formula, symmetry, theory, result, experiment
tetragonal YSi2, -, r²SCAN, hyperbolic bandwidth 0.00 eV; chroma √(a*² + b*²) 7; CIE L* 84; a* -1; CIE 1976 colour parameter b* 7; lowest of the three principal plasma energies 5.32 eV, -
Zn4O(AsO4)2, "P21/c, #14", DD-r2SCANH with spin-orbit coupling, Eg^dir − Eg (DD-r2SCANH) 0.00 eV, -
Mg3Ag3Ga8, "Immm, #71", r²SCAN, ΔHf -0.09 eV per atom, -
NaCu3O2, "Ibam, #72", HSE06, calculated smallest direct gap 2.28 eV; mass density 5.20 g/cm³; energy above the convex hull of competing phases 34 meV atom⁻¹, -
Tl3GeTe3, "P-1, #2", "HSE06 with spin-orbit coupling where it matters, at 300 K", HSE06 electron DOS mass 0.48 m_0, -
L10 CoPt, "P4/mmm, #123", r²SCAN, average volume per atom 13.3 Å³/atom, volume 13.34 Å³/atom (diffraction)
HgBiP, P3m1, r²SCAN, second-largest principal plasma energy ħω_p as a fraction of the largest 0.84; solar absorptance of a flat surface 39 %; light transmittance τv of a layer of thickness 10 nm under daylight illumination 10 %; quasi-static Q_LSPR (−ε1/ε2) at 633 nm 0.00; 633 nm reflectivity 62 %; difference in reflectivity between polarization directions at a wavelength of 633 nm 8 points, -
Sc2CuAl2, "C2/m, #12", "r2SCAN, with independent particles", film extinction coefficient at 193 nm 2.51; real part of the film's complex refractive index at 193 nm 1.15, -